According to DFT-r2SCAN, tetragonal Al₃Zr has a lattice constant a of 4.002 Å and a lattice constant c of 17.224 Å. In the lab, Al3Zr (I4/mmm) shows a = 3.999, c = 17.283 Å (diffraction).
At the r2SCAN+rVV10 level, planar-constrained hexagonal h-AlN with 41.7% of the cations replaced by Sc (+2% biaxial strain relative to the wurtzite phase's (0001) plane, one Al₂₈Sc₂₀N₄₈ SQS cell) (remark: not checked against measurements) shows a lattice constant a of 3.374 Å and a lattice constant c of 4.406 Å.